Computed values

| Crystal | Space group | System | Functional | Remark | Result | experiment |
|---|---|---|---|---|---|---|
| rock-salt lead telluride (001) surface | Fm-3m | 19.3 Å film | SCAN | - | CBM depth below vacuum 3.61 eV | PbTe (Fm-3m): electron affinity 4.6 eV (photoemission) |
| K2NiF4-type Ba2RuO4 | I4/mmm | (001) surface, 6.8 Å film | DFT-PBE | - | E<sub>surf</sub> 0.37 J m-2 | - |
| CaFI (11-20) surface | P6<sub>3</sub>/mmc | 11.0 Å film | HSE06@PBE | - | CBM depth below vacuum 1.83 eV | - |
| chalcopyrite copper aluminum ditelluride (110) surface | - | 8.6 Å film | revPBE+D3(BJ) | - | E<sub>vac</sub> − E<sub>VBM</sub> 4.93 eV | - |
| hcp yttrium | - | - | DFT-PBEsol | - | cell parameter a 3.594 Å; lattice constant c 5.587 Å; density 4.724 g/cm^3; average distance from each atom to its closest neighbor 3.480 Å; shortest interatomic distance 3.480 Å | a = 3.645, c = 5.731 Å (α, hcp, 298 K), density 4.48 g/cm³ (hcp, 293 K) |
| L12 Fe3Pd | Pm-3m | (111) surface, 6.5 Å film | DFT-PBE | - | work function φ 4.70 eV | - |
| SiMoN2H4 | Amm2 | - | DFT (LDA) | doubtful: it includes the strain energy of another functional's geometry | enthalpy of formation -0.08 eV atom⁻¹ | - |
| As2S3 | P21/c | sheet, 1 layer | DFT-PBEsol | - | CBM depth below vacuum 3.90 eV | - |
| YSc<sub>2</sub>In<sub>3</sub>N<sub>6</sub> | C2/m | - | DFT-r2SCAN | - | shortest interatomic distance 2.224 Å | - |
| SrHfCO | R3m | (11-20) surface, 5.2 Å film | DFT-PBE | - | E<sub>surf</sub> 1.56 J m-2 | - |
| HfZrSe<sub>4</sub> (11-20) surface | R-3m | 5.0 Å film | rev-vdW-DF2 | doubtful | DOS near E<sub>F</sub> (about ±0.2 eV) 0.180 states/eV per atom | - |
| potassium hexafluoroplatinate(IV) | P-3m1 | (10-10) slab, 15.3 Å film | HSE06@PBE | - | computed energy gap 4.59 eV | - |
| Hf2InC MAX phase | P63/mmc | neutral C vacancy, 32-atom cell, from the pure elements | DFT (LDA) | - | formation enthalpy 3.58 eV | - |
| Sn<sub>3</sub>S<sub>4</sub>Te<sub>2</sub> | P3m1 | - | DFT-PBE | - | DOS near E<sub>F</sub> (about ±0.4 eV) 0.328 states/eV per atom | - |
| Pt2GeSi | Pmn21 | - | DFT-PBE | - | V/N 16.1 Å3/atom | - |
| cadmium chloride | R-3m | isolated sheet, 1 layer | PBE+D3 | - | CBM depth below vacuum 3.94 eV | - |
| diniobium carbide | - | thin (10-10)-oriented layer, about 8 Å thick | DFT-PBEsol | - | DOS near E<sub>F</sub> (about ±0.2 eV) 0.878 states/eV per atom | - |
| delta-tungsten mononitride | P-6m2 | - | DFT (LDA) | - | DOS near E<sub>F</sub> (about ±0.4 eV) 0.506 states/eV per atom | - |
| RuNiAl<sub>2</sub> | P4/mmm | neutral Al<sub>Ru</sub>, 32-atom cell | DFT-PBE | - | average displacement of first-nearest-neighbor atoms away from the defect site 0.033 Å; maximum change in position of a host atom 0.109 Å | - |
| TaVTe<sub>4</sub>Se<sub>4</sub> | P2 | - | TPSS | doubtful: it includes the strain energy of another functional's geometry | mixing enthalpy with respect to P422 TaVTe<sub>8</sub> and P422 TaVSe<sub>8</sub> -9.110 meV/atom | - |
| AlGa<sub>2</sub>N<sub>3</sub> | Cmc2<sub>1</sub> | - | HSE06@PBE | - | computed energy gap 3.78 eV | AlGa2N3 (alloy, P63mc): band gap 4.09 eV (film, photoluminescence peak) |
| Ge7Sn | P3m1 | - | DFT-PBEsol | - | cell parameter a 4.088 Å; lattice constant c 13.45 Å | - |
| TaWO<sub>4</sub> | Cmmm | - | DFT-PBEsol | - | cell parameter a 7.008 Å; unit cell dimension b 7.051 Å; lattice constant c 2.757 Å; density 10.45 g/cm^3; average distance from each atom to its closest neighbor 1.992 Å; shortest interatomic distance 1.972 Å | - |
| ScSb<sub>3</sub>Se<sub>4</sub>Te<sub>2</sub> | Cm | neutral Sc<sub>i</sub>, 30-atom cell, from the pure elements | optB88-vdW | doubtful: it includes the strain energy of another functional's geometry | formation enthalpy -0.44 eV | - |
| NiAu | C2/m | (001) surface, 4.3 Å film | CHGNet 0.3.0 (machine-learned potential) | - | E<sub>surf</sub> 0.89 J m-2 | - |
| Mg<sub>3</sub>Zn<sub>3</sub>S<sub>5</sub>Se | P3m1 | Sb<sub>Zn</sub> (site 1 of 3), 1 in 12 | r²SCAN+rVV10 | doubtful: it includes the strain energy of another functional's geometry | ΔE<sub>sub</sub> 3.79 eV | - |
| zinc-blende cadmium sulphide (110) surface | F-43m | 10.5 Å film | DFT (LDA) | doubtful: it includes the strain energy of another functional's geometry | E<sub>surf</sub> 0.51 J m-2 | - |
| Sc<sub>2</sub>ZnSnO<sub>6</sub> | R3 | Bi<sub>Sn</sub>, 1 in 4 | DFT-PBEsol | - | ΔE<sub>sub</sub> 2.62 eV | - |
| In<sub>2</sub>NAs (100) surface | Pmn2<sub>1</sub> | 3.9 Å film | PBE+D3(BJ) | doubtful: it includes the strain energy of another functional's geometry | E<sub>surf</sub> 0.53 J m-2 | - |
| Ga<sub>5</sub>P<sub>2</sub>As<sub>3</sub> | Imm2 | - | DFT-r2SCAN | - | cell parameter a 3.946 Å; unit cell dimension b 19.72 Å; lattice constant c 5.576 Å; density 4.863 g/cm^3; average distance from each atom to its closest neighbor 2.391 Å; shortest interatomic distance 2.363 Å | - |
| rock-salt scandium nitride (001) surface | - | 9.0 Å film | optB88-vdW | doubtful: it includes the strain energy of another functional's geometry | E<sub>surf</sub> 1.51 J m-2 | - |
| tetragonal pentatantalum trisilicide | - | - | DFT-PBE | - | DOS near E<sub>F</sub> (about ±0.4 eV) 0.358 states/eV per atom | - |